DFT results

According to SevenNet-l3i5 (machine-learned potential), Zn2SSe (P-4m2) (remark: without LO-TO splitting) has a highest zone-center phonon of 267 cm-1.
At the PET-OMAD-S (machine-learned potential) level, tetragonal TaV4Si3 (I4/mcm) (remark: without LO-TO splitting) shows a highest zone-center phonon of 489 cm-1.
At the SevenNet-l3i5 (machine-learned potential) level, orthorhombic SrCaTa2O6 (Imm2) (remark: without LO-TO splitting) shows a highest zone-center phonon of 680 cm-1.
According to Stillinger-Weber (force field), a two-dimensional crystal of MoSeTe (+3% uniaxial strain along the shortest lattice vector) (remark: without LO-TO splitting) has a highest zone-center phonon of 379 cm-1.
According to CHGNet 0.3.0 (machine-learned potential), rhombohedral BaNi2Sb2O8 (R3) (remark: without LO-TO splitting) has a highest zone-center phonon of 656 cm-1.
At the PBEsol level, tetragonal IrMo2Al (P4/mmm) (remark: without LO-TO splitting) shows a highest zone-center phonon of 362 cm-1.
According to MACE-MPA-0 (machine-learned potential), CrTaNbC3 (P3m1) (remark: without LO-TO splitting) has a highest zone-center phonon of 635 cm-1.
At the r2SCAN level, rock-salt lithium hydride (uniaxially strained by +1.5% along [110]) (remark: without LO-TO splitting) shows a highest zone-center phonon of 628 cm-1. Measurements on unstrained LiH (Fm-3m) find a highest zone-centre phonon of 592 cm⁻¹ (zone-centre TO phonon).
According to PET-OMat-S+D3(BJ) (machine-learned potential), CuPt-ordered GaAlAs2 (+1.5% [0001] uniaxial strain, lateral dimensions fixed) (remark: without LO-TO splitting) has a highest zone-center phonon of 354 cm-1.
According to GFN1-xTB (tight binding), tetragonal In2PAs (P-4m2) (pressure: 1 GPa) (remark: without LO-TO splitting) has a highest zone-center phonon of 337 cm-1.
According to PBE+D3(BJ), rhombohedral CdCl2 (cadmium dichloride) (R-3m) (+2% (0001) biaxial strain) (remark: without LO-TO splitting) has a highest zone-center phonon of 219 cm-1.
According to PET-OMAD-S (machine-learned potential), tetragonal Na4AsBr (I4/mmm) (-3% (001) biaxial strain) (remark: without LO-TO splitting) has a highest zone-center phonon of 219 cm-1.